Calculated properties

## InBAsSb (Pmm2), +0.5% biaxial strain in the (001) plane
PBE+D3 results
average DOS within approximately ±0.2 eV of the Fermi level: 0.403 states/eV per atom
average v_F: 6.643 10⁵ m/s

## ZrSSe (P3m1)
optB88-vdW results
C33: 39.90 GPa
C44: 10.41 GPa

## CaGa4O7 (C2/c), +1% biaxial strain in the (001) plane
PBE+D3 results
remark: doubtful
directionally averaged hole effective mass (harmonic mean): 1.739 m₀

## ordered In0.5Ga0.5As (Cm)
HSE06 results
remark: doubtful: it includes the strain energy of another functional's geometry
energy per atom referenced to the Cm-ordered phase with 61% unlike pairs: 13.60 meV atom⁻¹

## GeHfO3 (Amm2)
HSE06@PBE results
calculated bandgap: 3.58 eV

## ZnPb (P-6m2), on the lattice of CdPb
PBE+D3(BJ)+SOC results
average DOS within approximately ±0.2 eV of the Fermi level: 0.464 states/eV per atom

## Ni4In7Sb (R3m)
PBE results
average volume per atom: 20.3 A^3/atom

## LaSe (Fm-3m), on the lattice of LaTe
PBE results
average nearest-neighbor distance: 3.240 Å
mean distance d_avg of the 6 nearest atoms from the Se site: 3.240 Å

## BaAg2Se2 (I4/mmm), +2% biaxial strain in the (001) plane, other dimensions held
WC results
calculated min. direct gap: 0.336 eV

## MgZn3Sb2S (P4/mmm)
AM05 results
average DOS within approximately ±0.2 eV of the Fermi level: 0.360 states/eV per atom

## HfVN2 (P4/mmm), spins alternating (110) planes
PBEsol results
remark: doubtful
maximum atom-resolved spin moment: 1.018 μ_B

## Re3B (Cmcm)
MACE-MPA-0 (machine-learned potential) results
average volume per atom: 12.6 A^3/atom
experiment: volume = 12.21 Å³/atom (diffraction)